Task: estimate the DFT-r2SCAN result for Ru substituting for Co in CaCo2SiP in I4mm (1 in 10).
Answer: substitutional energy -0.47 eV

Q: What does DD-PBE0 give for beta-InSe?
A: The theoretical largest energy gap near the Fermi level is 1.266 eV and the theoretical occupied-unoccupied gap is 1.266 eV.
Experimentally, InSe (P63/mmc) has a band gap of 1.34 eV (as the energy of the lowest free exciton, at 17 K, by optical absorption, on a single crystal).

Q: What does PBEsol+DMFT give for Pd3 S2 in R32, no. 155?
A: The largest long-lived d-shell local moment in the paramagnetic state is 0.035 Bohr magnetons, the maximum instantaneous local moment of a d shell is 0.860 Bohr magnetons and the quasiparticle mass enhancement is 1.096.

Task: estimate the r2SCAN+rVV10 result for Co3 Sc1 Ti2 in P4/mmm, no. 123.
Answer: N(E) within ~0.4 eV of EF 0.440 states/eV per atom, spin polarization near the Fermi level 65.28 % and maximum local spin moment 1.297 Bohr magnetons

Q: What does SevenNet-l3i5 (machine-learned potential) give for Al4 N3 P1 in Pm, no. 6?
A: The GH is 68.03 GPa, the Hill Young's modulus EH is 177.7 GPa, the polycrystalline Poisson's ratio ν (Hill average) is 0.306, the Vickers hardness predicted by an empirical model is 10.27 GPa, the isotropic aggregate VP is 9.007 km s⁻¹ and the transverse sound velocity vt of the polycrystalline aggregate is 4.762 km s⁻¹.

Task: estimate the PET-OMAD-S (machine-learned potential) result for Ag3 Ga2 Zn3 in C2/m, no. 12 (remark: doubtful: it relaxed to a cell whose proportions differ from the given one's by over 8%).
Answer: incompressibility 86 GPa

Q: What does DFT-PBEsol give for Pd substituting for Ni (next to 3 Cr and 9 Ni) in CrNi5 in P-62m (1 in 30)?
A: The N(E) within ~0.4 eV of EF is 1.510 states/eV per atom, the spin polarization near the Fermi level is 2.78 %, the net spin magnetization integrated over the cell is 5.574 Bohr magnetons and the maximum local spin moment is 0.412 Bohr magnetons.

Q: What does r2SCAN+SOC give for substitutional Re in Ta in Im3̄m, no. 229 (1 out of 32)?
A: The N(E) within ~0.4 eV of EF is 1.219 states/eV per atom.

Q: What does DFT-HSE06 give for the neutral Pb vacancy (site 1 of 4) in Pb4 S6 Se1 Sn3 in Cm, no. 8 (42-atom host supercell)?
A: The theoretical largest energy gap near the Fermi level is 0.568 eV and the theoretical occupied-unoccupied gap is 0.000 eV.

Task: estimate the MACE-MPA-0 (machine-learned potential) result for Cu1 Mo1 Ti1 in P4/nmm, no. 129.
Answer: incompressibility 171 GPa

Task: estimate the DFT-r2SCAN result for the neutral Si vacancy (site 1 of 2) in Ge3 Si2 Sn1 in P4̄m2, no. 115 (24-atom host supercell).
Answer: mean radial displacement of the defect's first coordination shell (positive outward) -0.046 Å and maximum atomic displacement in the host lattice 0.090 Å

Q: What does HSE06+D3(BJ) give for a sheet of HfTaSe2Te2 in Cm (2 layers) (remark: doubtful)?
A: The E_vac − EF is 4.51 eV.

Task: estimate the DFT-PBEsol result for Co4 Nb1 Ni1 in F4̄3m, no. 216.
Answer: N(E) within ~0.4 eV of EF 1.460 states/eV per atom, spin polarization near the Fermi level -54.43 % and maximum local spin moment 1.008 Bohr magnetons

Q: What does vdW-DF-C09 give for Sc1 Zn2 in P6₃/mmc, no. 194 (remark: doubtful: it includes the strain energy of another functional's geometry)?
A: The E_f is -0.40 eV atom⁻¹.

Q: What does DFT-HSE06 give for a film with its surfaces parallel to the (110) planes of Ca1 Mg1 Y2 (thickness: approx. 8 Å, indexing: ordered cell, substitution: Sr for outermost Ca)?
A: The N(E) within ~0.2 eV of EF is 1.008 states/eV per atom.

Task: estimate the DFT (LDA) result for an Al1 In1 Sc1(112̄0) slab in P6̄m2, no. 187 (film thickness 9.3 Å).
Answer: theoretical E_gap 0.00 eV